copper(I) tetraiodomercurate(II) (Cu2HgI4) in P-4m2 by r2SCAN with spin-orbit coupling => band gap with spin-orbit coupling in r2SCAN 0.84 eV [experiment: Cu2HgI4 (I-42m): band gap = 1.96 eV (film, optical measurement)]
Ba3Th3Sb2As4 in P-3m1 by r2SCAN with spin-orbit coupling => band gap with spin-orbit coupling in r2SCAN 0.00 eV
KLi2Sb in Pmmn by r2SCAN with spin-orbit coupling => band gap with spin-orbit coupling in r2SCAN 1.39 eV
zinc telluride (ZnTe) in P6422 by r2SCAN with spin-orbit coupling => band gap with spin-orbit coupling in r2SCAN 0.85 eV [experiment: ZnTe (F-43m): band gap = 2.26 eV (bulk)]
rubidium dichloroiodide (RbICl2) in R-3m by r2SCAN with spin-orbit coupling => band gap with spin-orbit coupling in r2SCAN 2.25 eV
WMoSe4 in P-6m2 by r2SCAN with spin-orbit coupling => band gap with spin-orbit coupling in r2SCAN 1.09 eV [experiment: Mo0.5W0.5Se2 (monolayer, P63/mmc): optical gap = 1.65 eV (monolayer, 12 K, photoluminescence)]
TlBiSiTe4 in I222 by r2SCAN with spin-orbit coupling => band gap with spin-orbit coupling in r2SCAN 0.21 eV
Tl2HgBr4 in P4/mmm by r2SCAN with spin-orbit coupling => band gap with spin-orbit coupling in r2SCAN 1.84 eV